Calculated properties

AgMg2GaS4 (Pmn21) | SevenNet-l3i5 (machine-learned potential) | shear modulus (Hill average) 18.71 GPa | Young's modulus (Hill average) 50.49 GPa | Poisson's ratio (Hill average) 0.349 | longitudinal speed of sound in a polycrystal 4.986 km/s | transverse speed of sound in a polycrystal 2.399 km/s | elastic Debye temperature 283.9 K
Ir3VO8 (Cmmm) | PET-OMat-S (machine-learned potential) | shear modulus (Hill average) 97.06 GPa | Young's modulus (Hill average) 255.9 GPa | Poisson's ratio (Hill average) 0.318 | longitudinal speed of sound in a polycrystal 6.144 km/s | transverse speed of sound in a polycrystal 3.174 km/s | elastic Debye temperature 477.8 K
SnS2 (Fd-3m) | PBE+D3(BJ) | shear modulus (Hill average) 28.52 GPa | Young's modulus (Hill average) 70.03 GPa | elastic constant C11 68.77 GPa | elastic constant C12 29.88 GPa | elastic constant C44 36.87 GPa
MgO | PET-OMAD-S (machine-learned potential) | shear modulus (Hill average) 126.8 GPa | Young's modulus (Hill average) 302.2 GPa | elastic constant C11 295.9 GPa | elastic constant C12 97.24 GPa | elastic constant C44 149.3 GPa | Poisson's ratio (Hill average) 0.192; vs experiment: shear modulus = 129 GPa (isotropic-solid value), Young's modulus = 300 GPa (298 K), C11 = 297.08 GPa (single crystal, 298 K), C12 = 95.3 GPa (periclase, single crystal, 298 K), C44 = 148 GPa (periclase, single crystal, 298 K), Poisson's ratio = 0.18 (cubic)
Cu2GaInO4 (P-3m1) | MACE-MPA-0 (machine-learned potential) | shear modulus (Hill average) 43.82 GPa | Young's modulus (Hill average) 118.1 GPa | elastic constant C11 176.9 GPa | elastic constant C12 83.61 GPa | elastic constant C13 87.24 GPa | elastic constant C33 336.9 GPa
In2YAlN4 (Cm) | PET-OMat-S (machine-learned potential) | shear modulus (Hill average) 52.10 GPa | Young's modulus (Hill average) 137.3 GPa | Poisson's ratio (Hill average) 0.318 | longitudinal speed of sound in a polycrystal 5.954 km/s | transverse speed of sound in a polycrystal 3.077 km/s | elastic Debye temperature 414.5 K
CdS (P63mc), in the unit cell of CdSe | Stillinger-Weber (force field) | shear modulus (Hill average) 36.06 GPa | Young's modulus (Hill average) 85.22 GPa | elastic constant C11 94.56 GPa | elastic constant C12 21.63 GPa | elastic constant C13 17.59 GPa | elastic constant C33 98.61 GPa; vs experiment: unstrained CdS (P63mc): shear modulus = 15 GPa, C11 = 85.8 GPa, C12 = 52.12 GPa (quoted from Bolef et al.); unstrained CdS (hexagonal, P63mc): Young's modulus = 42 GPa (293 K, polycrystal average from single-crystal data), C33 = 93.8 GPa (single crystal, constant electric field); unstrained CdS (wurtzite, P63mc): C13 = 46.3 GPa
InPO4 (P3121) | PBEsol | shear modulus (Hill average) 10.25 GPa | Young's modulus (Hill average) 26.03 GPa | elastic constant C11 26.82 GPa | elastic constant C12 12.79 GPa | elastic constant C13 8.72 GPa
CoPt2Cu (R3m) | PET-OMat-S (machine-learned potential) | shear modulus (Hill average) 80.75 GPa | Young's modulus (Hill average) 213.4 GPa | elastic constant C11 358.5 GPa | elastic constant C12 146.7 GPa | elastic constant C13 124.8 GPa | elastic constant C33 296.8 GPa
Sr2CuTl2O6 (Cmce) | MACE-MPA-0 (machine-learned potential) | shear modulus (Hill average) 38.84 GPa | Young's modulus (Hill average) 98.58 GPa
cubic Ti2C | GFN1-xTB (tight binding) | shear modulus (Hill average) 80.14 GPa | Young's modulus (Hill average) 213.0 GPa | elastic constant C11 305.1 GPa | elastic constant C12 159.2 GPa | elastic constant C44 85.33 GPa
Ba4TlCdSn2 (R-3m) | SevenNet-0 (machine-learned potential) | shear modulus (Hill average) 5.28 GPa | Young's modulus (Hill average) 14.54 GPa | elastic constant C11 30.25 GPa | elastic constant C12 15.65 GPa | elastic constant C13 13.01 GPa | elastic constant C33 33.01 GPa
InGaNAs (R3m) | PET-OMat-S (machine-learned potential) | shear modulus (Hill average) 40.86 GPa | Young's modulus (Hill average) 104.7 GPa | elastic constant C11 149.6 GPa | elastic constant C12 50.68 GPa | elastic constant C13 37.66 GPa | elastic constant C33 167.6 GPa
Pb4SnTe5 (I4/mmm) | GFN1-xTB (tight binding) | shear modulus (Hill average) 50.26 GPa | Young's modulus (Hill average) 128.6 GPa | elastic constant C11 169.6 GPa | elastic constant C12 140.3 GPa | elastic constant C13 -17.36 GPa | elastic constant C33 324.4 GPa
ScInSi2O7 (C2/c) | MACE-MPA-0 (machine-learned potential) | shear modulus (Hill average) 65.21 GPa | Young's modulus (Hill average) 170.8 GPa | highest zone-centre vibration of the computed cell 1090 cm⁻¹ | energy relative to the C2 order -2.491 meV/atom | Poisson's ratio (Hill average) 0.310 | longitudinal speed of sound in a polycrystal 7.626 km/s
Hf2MnCo (I4mm) | SevenNet-l3i5 (machine-learned potential) | shear modulus (Hill average) 25.00 GPa | Young's modulus (Hill average) 71.46 GPa | highest zone-centre vibration of the computed cell 225.6 cm⁻¹ | energy relative to the P4/mmm order with 33% unlike pairs 17.41 meV/atom | Poisson's ratio (Hill average) 0.429 | longitudinal speed of sound in a polycrystal 4.026 km/s